CsCuC2 (P42/mmc): calculated and measured properties

Highest zone-center phonon (calculated without LO-TO splitting). In the lab it is 1945 cm⁻¹ (powder, Raman). Calculations give 1985 cm⁻¹ with r2SCAN meta-GGA, 1990 cm⁻¹ with r2SCAN+D3(BJ) and 1953 cm⁻¹ with DFT (PBEsol).

Lattice constant a. Measurements give 4.941 Å (X-ray powder diffraction). Calculations give 4.906 Å with r2SCAN meta-GGA and 4.955 Å with HSE06 hybrid DFT.

Lattice constant c. In the lab it is 9.142 Å (X-ray powder diffraction). Calculations give 9.301 Å with r2SCAN meta-GGA and 9.375 Å with HSE06 hybrid DFT.